Calculated properties

| formula | symmetry | theory | remark | result | measured |
|---|---|---|---|---|---|
| MnPdO4 | P21/c | r²SCAN | - | maximum on-site magnetic moment 2.42 μB; J_s 0.00 T; energy of the lowest non-ferromagnetic order relative to the ferromagnetic state -18 meV per magnetic atom | - |
| Heusler Co2TiAl | Fm-3m | r²SCAN | - | maximum on-site magnetic moment 1.11 μB; J_s 0.00 T; modulus of the electron spin polarization P(E_F) 0.00 %; energy of the lowest non-ferromagnetic order relative to the ferromagnetic state -23 meV per magnetic atom | ordered moment = 0.35 μB (for Co), saturation moment per atom = 0.185 μB (L2_1 Heusler) |
| L21 Ni2MnIn | - | r²SCAN | - | maximum on-site magnetic moment 3.85 μB; J_s 1.03 T; modulus of the electron spin polarization P(E_F) 58 %; energy of the lowest non-ferromagnetic order relative to the ferromagnetic state 31 meV per magnetic atom | ordered moment = 3.7 μB (for Mn, 15 K, XMCD), saturation moment per atom = 1.1 μB |
| tetragonal CaMg30VO32 | P4/mmm | r2SCAN+U | the magnetic order is undecided | maximum on-site magnetic moment 2.22 μB; J_s 0.06 T; energy of the lowest non-ferromagnetic order relative to the ferromagnetic state 0.0 meV per magnetic atom | - |
| Heusler Au2MnAl | - | r²SCAN | - | maximum on-site magnetic moment 4.10 μB; J_s 0.75 T; modulus of the electron spin polarization P(E_F) 31 %; energy of the lowest non-ferromagnetic order relative to the ferromagnetic state 5 meV per magnetic atom | saturation magnetisation = 0.406 T (0 K) |
| triclinic Cr8O21 | P1 | r²SCAN | - | maximum on-site magnetic moment 2.17 μB; J_s 0.00 T; energy of the lowest non-ferromagnetic order relative to the ferromagnetic state -27 meV per magnetic atom | - |
| monoclinic Gd5S7 | C2/m | r2SCAN+rVV10 | the magnetic order is undecided | maximum on-site magnetic moment 6.98 μB; J_s 0.00 T; modulus of the electron spin polarization P(E_F) 0.00 %; energy of the lowest non-ferromagnetic order relative to the ferromagnetic state -9 meV per magnetic atom | - |
| Sc10Ga3Te3 | P-62m | r2SCAN+rVV10 | - | maximum on-site magnetic moment 0.18 μB; J_s 0.00 T; modulus of the electron spin polarization P(E_F) 0.00 %; energy of the lowest non-ferromagnetic order relative to the ferromagnetic state -4 meV per magnetic atom | - |
| rhombohedral Sc3VO6 | R-3 | r²SCAN | the magnetic order is undecided | maximum on-site magnetic moment 1.52 μB; J_s 0.20 T; energy of the lowest non-ferromagnetic order relative to the ferromagnetic state 1 meV per magnetic atom | - |
| rhombohedral UPu6O12 | R-3 | r²SCAN | - | maximum on-site magnetic moment 4.19 μB; J_s 1.21 T; modulus of the electron spin polarization P(E_F) 100 %; energy of the lowest non-ferromagnetic order relative to the ferromagnetic state 6 meV per magnetic atom | - |
| Co(SCN)2 | C2/m | r²SCAN | - | maximum on-site magnetic moment 2.38 μB; J_s 0.00 T; energy of the lowest non-ferromagnetic order relative to the ferromagnetic state -5 meV per magnetic atom | ordered moment = 3.018 μB (for Co, 1.5 K, powder neutron diffraction) |
| hexagonal W2Fe3P | P63/mmc | r²SCAN | - | maximum on-site magnetic moment 2.49 μB; J_s 0.00 T; modulus of the electron spin polarization P(E_F) 0.00 %; energy of the lowest non-ferromagnetic order relative to the ferromagnetic state -30 meV per magnetic atom | - |
| MgCoSiO4 | Pnma | r2SCAN+U | - | maximum on-site magnetic moment 2.62 μB; J_s 0.00 T; energy of the lowest non-ferromagnetic order relative to the ferromagnetic state -11 meV per magnetic atom | - |
| tetragonal Mg30FeGeO32 | P4/mmm | r2SCAN+U | - | maximum on-site magnetic moment 3.35 μB; J_s 0.00 T; energy of the lowest non-ferromagnetic order relative to the ferromagnetic state -5 meV per magnetic atom | - |
| orthorhombic VSe5 | Cmcm | r2SCAN+rVV10 | - | maximum on-site magnetic moment 1.22 μB; J_s 0.00 T; modulus of the electron spin polarization P(E_F) 0.00 %; energy of the lowest non-ferromagnetic order relative to the ferromagnetic state -9 meV per magnetic atom | - |
| Fe7Ga | P4/mmm | r2SCAN+rVV10 | - | maximum on-site magnetic moment 2.79 μB; J_s 2.21 T; modulus of the electron spin polarization P(E_F) 37 %; energy of the lowest non-ferromagnetic order relative to the ferromagnetic state 87 meV per magnetic atom | - |
| tetragonal ThCo2Sn2 | P4/nmm | r²SCAN | - | maximum on-site magnetic moment 1.35 μB; J_s 0.00 T; modulus of the electron spin polarization P(E_F) 0.00 % | - |
| orthorhombic potassium tetrafluorocuprate(II) | Cmce | r2SCAN+U | the magnetic order is undecided | maximum on-site magnetic moment 0.79 μB; J_s 0.11 T; energy of the lowest non-ferromagnetic order relative to the ferromagnetic state 0.0 meV per magnetic atom | - |
| tetragonal Ti2CuIn | P4/mmm | r²SCAN | - | maximum on-site magnetic moment 0.76 μB; J_s 0.00 T; modulus of the electron spin polarization P(E_F) 0.00 %; energy of the lowest non-ferromagnetic order relative to the ferromagnetic state -11 meV per magnetic atom | - |
| rhombohedral Zn3Cr3O8 | R-3m | r2SCAN+U | - | maximum on-site magnetic moment 2.29 μB | - |
| tetragonal Fe4Al | I4/m | r²SCAN | - | maximum on-site magnetic moment 2.69 μB; J_s 1.95 T; modulus of the electron spin polarization P(E_F) 49 %; energy of the lowest non-ferromagnetic order relative to the ferromagnetic state 177 meV per magnetic atom | - |
| hexagonal NbFeB | P-62m | r²SCAN | - | maximum on-site magnetic moment 1.82 μB; J_s 0.13 T; modulus of the electron spin polarization P(E_F) 28 %; energy of the lowest non-ferromagnetic order relative to the ferromagnetic state -128 meV per magnetic atom | - |
| orthorhombic Gd2Au3In5 | Cmc21 | r²SCAN | the magnetic order is undecided | maximum on-site magnetic moment 7.15 μB; J_s 0.01 T; modulus of the electron spin polarization P(E_F) 1 %; energy of the lowest non-ferromagnetic order relative to the ferromagnetic state -7 meV per magnetic atom | - |
| hexagonal Ba3CoN3 | P63/m | r²SCAN | - | maximum on-site magnetic moment 1.99 μB; J_s 0.00 T; modulus of the electron spin polarization P(E_F) 0.00 %; energy of the lowest non-ferromagnetic order relative to the ferromagnetic state -57 meV per magnetic atom | - |